crystal; symmetry; case; functional; remark; result; lab value
Mg6AuCd6Sn12P23; P1; -; HSEsol; -; magnetic moment 0.00 μB/atom; -
NbS2; Ama2; -; r2SCAN+rVV10; the magnetic order is undecided; magnetic moment 0.00 μB/atom; -
tetragonal CaIrGe; P4/nmm; (001) surface plane; r2SCAN; -; work function 2.36 eV; -
cubic CaPd3O4; Pm-3n; -; HSE06; -; "calculated least direct gap 0.34 eV; calculated band gap with spin-orbit coupling 0.26 eV"; band gap = 0.12 eV (NaPt3O4-type, optical spectroscopy), band gap = 0.25 eV (cubic NaPt3O4-type, ceramic, transport measurements)
orthorhombic VMn8Si2B9; Cmcm; -; r2SCAN; -; density 6.18 g/cm³; -
orthorhombic ordered Cs2Ge0.5Si0.5As2; I222; gap: HSE06, wavelength: 589, thickness: 500; r2SCAN; -; calculated Kane energy of the transition across the least direct gap 0.00 eV; -
LaCo7Hg2; R3m; -; r2SCAN; -; calculated band gap 0.00 eV; -
TlNbO4; P2/c; -; r2SCAN; -; formation energy -2.04 eV/atom; -
triclinic Ba2Sr3V3O13; P-1; -; r2SCAN+U; -; magnetic moment 0.00 μB/atom; -
monoclinic Ni2Pd4AgAu3; C2/m; -; r2SCAN+rVV10; -; "density 13.81 g/cm³; energy above competing phases 36 meV/atom; cohesive energy 4.27 eV/atom; states at Fermi level 0.47 per eV per atom"; -
triclinic Ag3AuIn2(SO4)6; P-1; -; r2SCANh; -; magnetic moment 0.00 μB/atom; -
orthorhombic ScFeCo; Imma; -; r2SCAN; -; volume 14.2 Å³/atom; -
Ni3InGa2; P6/mmm; -; r2SCAN; -; magnetic moment 0.00 μB/atom; -
monoclinic SrNb2Se4; P2_1/m; -; HSE06; -; calculated band gap 0.00 eV; -
hexagonal Zr5Si4; P6_3/mcm; interstitial O; r2SCAN; -; "binding energy of one added O atom 2.66 eV; volume that one added O atom takes up 8.7 Å³; change of the cell's net moment with one O atom added 0.00 μB"; -
LiFeSiO4; Pnma; -; HSE06; -; "largest atomic moment 4.03 μB; magnetisation 0.00 T; lead of parallel spins over the best other order -72 meV per magnetic atom"; -